(110)-oriented rock-salt barium telluride surface in Fm-3m, No. 225, 22.6 Å thick film by PBE => computed smallest direct gap 1.318 eV
Li2TiF6 in P42/mnm by r²SCAN+D3(BJ)-ATM => computed smallest direct gap 5.109 eV
(010)-oriented monoclinic Be3ZnSTeSe2 surface in Cm, No. 8, 7.6 Å thick film by PBE => computed smallest direct gap 1.951 eV
ZrO2 (zirconium dioxide), (100) slab, ≈10-Å-thick layer by HSE06@PBE => computed smallest direct gap 5.449 eV
CaFCl in P3m1 by HSE06@PBE => computed smallest direct gap 6.743 eV
MgZnO2 in R3m, (11-20) surface, 6.5 Å film by HSEsol => computed smallest direct gap 3.659 eV [experiment: MgZnO2 (alloy, P63mc): band gap 4.5 eV (film)]
tetragonal magnesium lead oxide MgPbO2 in P4mm, No. 99, freestanding sheet, 1-layer slab by HSE06@PBE => computed smallest direct gap 4.271 eV
(010)-oriented monoclinic In2GaAsP2 surface in Cc, No. 9, 12.3 Å thick film by HSEsol => computed smallest direct gap 1.767 eV
GeSi2 in C2/m, (001) surface, 13.5 Å film, hydrogen-capped by HSE06@PBE => computed smallest direct gap 1.365 eV
(11-20)-oriented trigonal InAlPAs surface in P3m1, No. 156, 6.1 Å thick film by PBEsol => computed smallest direct gap 1.388 eV
(100)-oriented monoclinic scandium indium nitride Sc5InN6 surface in C2/m, No. 12, 9.5 Å thick film by PBEsol => computed smallest direct gap 0.833 eV
Sn2GeSi in R3m, (11-20) surface, 6.4 Å film, hydrogen-capped by HSE06 => computed smallest direct gap 2.063 eV
Mo5Se7Te3 in Cm, sheet, 1 layer by PBE+D3(BJ) => computed smallest direct gap 1.425 eV
rock-salt NaCl in Fm-3m, (110) surface, 7.9 Å film by WC => computed smallest direct gap 4.354 eV [experiment: bulk NaCl (Fm-3m): band gap 8.8 eV (single crystal, approximate, from Wannier-Mott exciton series limit)]
Ga3AsSb2 in Imm2, (010) surface, 12.7 Å film by PBEsol => computed smallest direct gap 0.406 eV
GeSe2 in I-42d, (110) surface, 12.9 Å film by HSEsol => computed smallest direct gap 2.341 eV [experiment: bulk GeSe2 (P21/c): band gap 2.5 eV (crystalline)]
monoclinic Cd3ZnSSe3 in Cm, No. 8 by HSE06@PBE => computed smallest direct gap 1.573 eV
low cristobalite (silicon dioxide), (001)-oriented surface, 8.8 Å thick film by LDA => computed smallest direct gap 3.534 eV [experiment: bulk SiO2 (P42/mnm): optical gap 8.75 eV (single crystal, 290 K, optical absorption threshold)]
InGaAlP3 in C2221, (110) surface, 15.9 Å film by HSE06@PBE => computed smallest direct gap 1.646 eV
(010)-oriented orthorhombic GeSc2SeTe3 surface in Imm2, No. 44, 14.5 Å thick film by HSE06 => computed smallest direct gap 0.955 eV
(110)-oriented orthorhombic Si3Ge2C3 surface in Fmm2, No. 42, 9.5 Å thick film by vdW-DF-cx (remark: doubtful: the gap is so narrow that the bands may be crossed or inverted) => computed smallest direct gap 0.323 eV
(010)-oriented orthorhombic TiGeO4 surface in Cmmm, No. 65, 9.6 Å thick film by PBE+U => computed smallest direct gap 1.125 eV
orthorhombic FeTeS in Pmn2_1, No. 31 by HSE06 => computed smallest direct gap 1.446 eV
PbCdSeTe in R3m, (11-20) surface, 6.5 Å film by HSE06@PBE => computed smallest direct gap 2.406 eV
(010)-oriented monoclinic Ga5As4Sb surface in Cm, No. 8, 8.1 Å thick film by HSE06@PBE => computed smallest direct gap 1.756 eV
Y2Si3N4O3 in P-421m, (100) surface, 7.6 Å film by PBE0@PBE => computed smallest direct gap 3.429 eV
orthorhombic indium gallium aluminum phosphide In2Ga2AlP5 in Imm2, No. 44 by HSE06 => computed smallest direct gap 2.171 eV
monoclinic Ti2S3Se in Cm, No. 8, freestanding sheet, 3-layer by LDA (remark: doubtful: the gap is so narrow that the bands may be crossed or inverted) => computed smallest direct gap 0.191 eV
Ag2BrI in R3m, (11-20) surface, 6.7 Å film by HSE06@PBE => computed smallest direct gap 2.988 eV
cubic YPtSb (yttrium platinum antimonide) in F-43m, No. 216 by HSE06 => computed smallest direct gap 0.805 eV [experiment: band gap 0.16 eV (high-temperature resistivity)]
SnSSe in P-3m1, sheet, 3 layers by PBE0@PBE => computed smallest direct gap 2.600 eV
monoclinic MgSiO3 (magnesium metasilicate) in C2/m, No. 12, (100)-oriented surface, 12.3 Å thick film by HSE06@PBE => computed smallest direct gap 6.628 eV [experiment: bulk MgSiO3 (enstatite, Pbca): band gap 8.8 eV (300 K, normal-incidence specular reflectance)]